YNi2Mg3 (P6/mmm) by r2SCAN => unit cell dimension a 5.581 Å, lattice parameter c 4.115 Å, D_calc 4.178 g/cm3, mean nearest-neighbour (NN) spacing 2.715 Å
ZrNbC (P-3m1), under 2.5 GPa by r2SCAN => unit cell dimension a 3.203 Å, lattice parameter c 20.78 Å, D_calc 7.056 g/cm3, mean nearest-neighbour (NN) spacing 2.235 Å, shortest bond length from C to its first coordination sphere 2.194 Å, longest C–neighbour distance in the first coordination sphere 2.299 Å
Mg3Sn3Se2Te4 (C2/m) by HSE06 => unit cell dimension a 18.59 Å, unit-cell edge length b 4.277 Å, lattice parameter c 8.633 Å, D_calc 5.468 g/cm3, mean nearest-neighbour (NN) spacing 2.908 Å, conventional-cell β 103.8 degrees
KRuO3 (R-3), biaxial ε_∥ = +1.5%, (0001) plane by r2SCAN => unit cell dimension a 5.454 Å, lattice parameter c 17.08 Å, D_calc 4.262 g/cm3, mean nearest-neighbour (NN) spacing 2.102 Å, shortest bond length from Ru to its first coordination sphere 1.959 Å, longest Ru–neighbour distance in the first coordination sphere 1.959 Å
MgCdZn4Te6 (P3m1) by HSE06 => unit cell dimension a 4.424 Å, lattice parameter c 21.80 Å, D_calc 5.230 g/cm3, mean nearest-neighbour (NN) spacing 2.684 Å
SnO (Cmce), under 6 GPa by HSE06+D3 => unit cell dimension a 4.484 Å, unit-cell edge length b 4.871 Å, lattice parameter c 11.28 Å, D_calc 7.266 g/cm3, mean nearest-neighbour (NN) spacing 2.124 Å, shortest bond length from Sn to its first coordination sphere 2.124 Å; vs observed: SnO (cubic or tetragonal) at ambient pressure: density = 6.446 g/cm³
C10H24Cu2N4O8 (P-1), under 2 GPa by r²SCAN+D3(BJ) (remark: not the ground state) => unit cell dimension a 5.909 Å, D_calc 2.070 g/cm3, mean nearest-neighbour (NN) spacing 1.179 Å, shortest bond length from O to its first coordination sphere 1.226 Å, longest O–neighbour distance in the first coordination sphere 1.418 Å, volumetric change -8.302 %
IrCo3 (Imm2), -0.8% biaxial strain in the (001) plane by PBEsol => unit cell dimension a 2.552 Å, unit-cell edge length b 8.074 Å, lattice parameter c 4.412 Å, D_calc 13.48 g/cm3, mean nearest-neighbour (NN) spacing 2.484 Å, shortest bond length from Co to its first coordination sphere 2.480 Å
Mn2IrCo2PdGa2 (P-4m2) by r2SCAN => unit cell dimension a 4.210 Å, lattice parameter c 5.906 Å, D_calc 10.56 g/cm3, mean nearest-neighbour (NN) spacing 2.566 Å, shortest bond length from Pd to its first coordination sphere 2.576 Å, longest Pd–neighbour distance in the first coordination sphere 2.582 Å
CsRbSn2O3 (R-3m) by HSE06 => unit cell dimension a 6.153 Å, lattice parameter c 16.29 Å, D_calc 4.699 g/cm3, mean nearest-neighbour (NN) spacing 2.367 Å
Cu4ZnHgSn2Se6Te2 (Cm), -1.5% axial strain in the [010] direction by r2SCAN => unit cell dimension a 11.79 Å, unit-cell edge length b 8.167 Å, lattice parameter c 8.347 Å, D_calc 6.143 g/cm3, mean nearest-neighbour (NN) spacing 2.475 Å, shortest bond length from Sn to its first coordination sphere 2.570 Å
Mg2ScZn (I4/mmm) by r2SCAN => unit cell dimension a 4.550 Å, lattice parameter c 15.57 Å, D_calc 3.274 g/cm3, mean nearest-neighbour (NN) spacing 2.895 Å
C2H8N6NiS2 (P21/c) by r²SCAN+rVV10 => unit cell dimension a 9.280 Å, unit-cell edge length b 6.822 Å, lattice parameter c 5.875 Å, D_calc 2.150 g/cm3, mean nearest-neighbour (NN) spacing 1.205 Å, conventional-cell β 97.07 degrees; vs observed: a = 9.381, c = 6.057 Å (293 K, X-ray diffraction, on the paper's own axes)
In3GaAl6As6Sb4 (C2), +1% uniaxial strain along [100] by HSE06 => unit cell dimension a 6.059 Å, unit-cell edge length b 29.90 Å, lattice parameter c 5.980 Å, D_calc 4.638 g/cm3, mean nearest-neighbour (NN) spacing 2.564 Å, shortest bond length from Al to its first coordination sphere 2.500 Å
Hf2SnSSe5 (P3m1), biaxial ε_∥ = +2%, (0001) plane by HSE06+D3 => unit cell dimension a 3.816 Å, lattice parameter c 18.75 Å, D_calc 6.340 g/cm3, mean nearest-neighbour (NN) spacing 2.661 Å, shortest bond length from Se to its first coordination sphere 2.677 Å, longest Se–neighbour distance in the first coordination sphere 2.699 Å
IrCu6 (R-3m) by r2SCAN => unit cell dimension a 4.080 Å, lattice parameter c 17.51 Å, D_calc 11.32 g/cm3, mean nearest-neighbour (NN) spacing 2.433 Å, shortest bond length from Ir to its first coordination sphere 2.515 Å, longest Ir–neighbour distance in the first coordination sphere 2.858 Å